First-principles data

SnC6Si (space group Amm2) by DFT (r2SCAN) => wavenumber of the lowest-lying optical phonon at the Brillouin zone centre (negative if imaginary) 12.16 cm-1
lanthanum ferrite (space group R-3c), 90° spin spiral by DFT-PBEsol => near-Fermi-level density of states (DOS, window half-width ≈ 0.4 eV) 0.630 states/eV per atom, largest local spin magnetic moment μ_spin 2.440 μB [measured: LaFeO3 (orthorhombic perovskite, Pnma): ordered moment = 4.6 μB (for Fe)]
Si3Ge4 (space group C2/m), 4 GPa by sX-LDA => calculated E_gap 0.68 eV
HfTaSi3C5 (space group Cm) by DFT-PBEsol => near-Fermi-level density of states (DOS, window half-width ≈ 0.2 eV) 0.206 states/eV per atom
Rb2AgTlF6 (space group C2/m), +2% uniaxial strain along [100] by hybrid DFT (HSE06) => atomic volume 18.8 Å3/atom
PbSrTi2O6 (space group P4/mmm), 2 GPa by hybrid DFT (HSE06) => calculated E_gap 3.23 eV [measured: Pb0.5Sr0.5TiO3 (alloy): optical gap = 3.55 eV (film)]
Hf3Ti2C2N3 (space group R3m) by hybrid DFT (HSE06) (remark: doubtful: it includes the strain energy of another functional's geometry) => enthalpy of formation -1.51 eV/atom
Gd2Au2In (space group P4/mbm) by HSE12s => atomic volume 24.4 Å3/atom
Ag4HgGe2S7 (space group Cc) by MACE-MPA-0+D3(BJ) (machine-learned potential) => atomic volume 22.2 Å3/atom [measured: volume = 22.32 Å³/atom (diffraction)]
CsPbBr3 (space group P4/mbm), -3% uniaxial strain along [001], other dimensions held by B3LYP => calculated lowest direct bandgap 3.144 eV
RhNiP (space group P4/nmm) by WC => near-Fermi-level density of states (DOS, window half-width ≈ 0.2 eV) 0.134 states/eV per atom
KHBr2 (space group I4/mcm) by BEEF-vdW => bulk modulus B0 12 GPa
Fe2Co2Al3Si (space group P4/mmm), -1% uniaxial strain along [001] by DFT-PBEsol => average transverse strain 0.292 %
In2AsP (space group P4/mmm) by DFT (r2SCAN) => calculated E_gap 0.00 eV
P2S3 (space group Pnma) by PBEsol+D3(BJ) => calculated E_gap 0.62 eV
Lu3PdNi2 (space group P4/mmm), on the lattice of Sc3PdNi2 by MACE-MPA-0 (machine-learned potential) => G_VRH 47.03 GPa, Young's modulus (Voigt–Reuss–Hill average) 128.0 GPa, stiffness matrix element C11 212.5 GPa, stiffness matrix element C12 120.7 GPa, stiffness matrix element C13 125.8 GPa, stiffness matrix element C33 211.5 GPa